Simulation summary

## CrIr7 (Fm-3m, #225), +1.5% biaxial strain in the (111) plane
DFT (PBEsol) results
average in-plane stress (tensile positive): 11.04 GPa

## Fe3Cu2 (R-3m, #166)
DFT (r2SCAN) results
remark: not the ground state
total magnetic moment per atom: 1.67 μB per atom

## Pt3Ni4Cu (I4/mmm)
hybrid DFT (HSE06) results
remark: doubtful: it includes the strain energy of another functional's geometry
enthalpy of formation: -0.19 eV/atom

## SiO2 (P1, #1)
DFT (r2SCAN) results
V/N: 17.1 Å3/atom
measured: volume 14.74 Å³/atom (diffraction)

## ScSb3Se4TeS (Pm, #6), at 4.5 GPa
r2SCAN0 results
calculated direct gap Eg,dir: 1.384 eV

## Co5Pd3 (R3m, #160), spins ferromagnetic
optPBE-vdW results
average DOS within approximately ±0.2 eV of the Fermi level: 1.129 states/eV per atom
electron spin polarization in an energy window around EF: -70.32 %
maximum local spin moment: 1.918 Bohr magnetons

## CuAu5In2 (Pmm2, #25), -1% biaxial strain in the (010) plane
DFT (r2SCAN) results
V/N: 17.8 Å3/atom

## AgGaS2 (P3m1, #156), +3% uniaxial strain along [11-20]
hybrid DFT (HSE06) results
remark: doubtful: the cells may differ in a second way, such as a distortion that only some of them made, so their differences needn't come from the stated change
CBM effective mass: 0.44 m_0

## AlSe (Fm-3m, #225)
SevenNet-l3i5 (machine-learned potential) results
V/N: 20.3 Å3/atom

## cubic LaAlO3
hybrid DFT (HSE06) results
calculated Eg: 4.88 eV
measured: LaAlO3 (amorphous): band gap 5.6 eV

## BaBiCuTe2Se (Cmc2_1, #36)
DFT (PBEsol) results
CBM effective mass: 0.18 m_0

## SrY2Te4 (P2/m)
DFT (r2SCAN) results
shear sound speed (polycrystalline): 2.069 km/s
Debye temperature derived from elastic moduli: 204.6 K

## cubic CaRuO3 (Pm-3m)
hybrid DFT (HSE06) results
V/N: 11.6 Å3/atom
measured: CaRuO3 (Pnma): volume 11.29 Å³/atom (diffraction)

## Ti7W6O30 (P3, #143)
DFT (PBEsol) results
enthalpy of formation: -2.59 eV/atom

## Sc4AuCu2Zn (R-3m, #166)
DFT (r2SCAN) results
average DOS within approximately ±0.2 eV of the Fermi level: 0.667 states/eV per atom
shear modulus (VRH average): 43.77 GPa
polycrystalline Young's modulus (Hill): 114.1 GPa
C11: 164.6 GPa
C12: 67.92 GPa
C13: 58.69 GPa

## HfS2 (P-3m1, #164), on the lattice of HfSe2
r2SCAN+D3(BJ) results
mean nearest-neighbor separation: 2.567 Å
⟨d⟩ from the S site to its 3 NNs: 2.567 Å

## CdMgSeTe (R3m, #160)
DFT (PBEsol) results
remark: doubtful
static εr: 9.4

## Li2Nb2Se3S (P3m1, #156)
DFT (r2SCAN) results
enthalpy of formation: -1.31 eV/atom

## SnZn5S2Se4 (C2/m, #12)
hybrid DFT (HSE06) results
calculated Eg: 0.48 eV

## Ba3GeAlSn2 (Imm2, #44)
BEEF-vdW results
V/N: 35.8 Å3/atom

## C26H17F2NO4 (P-1), at 4 GPa
rVV10 results
calculated direct gap Eg,dir: 2.570 eV

## Ti3Te2Se (R32, #155)
PET-OMat-S (machine-learned potential) results
shear modulus (VRH average): 64.38 GPa
polycrystalline Young's modulus (Hill): 157.9 GPa
C11: 149.4 GPa
C12: 53.99 GPa
C13: 64.30 GPa
C33: 220.0 GPa

## SnPt2S4Se2 (P3m1, #156), +1.5% biaxial strain in the (0001) plane
HSE06+D3 results
V/N: 21.1 Å3/atom

## Hf3Ge2 (P4/mbm, #127), at 7.5 GPa
DFT (PBEsol) results
V/N: 17.5 Å3/atom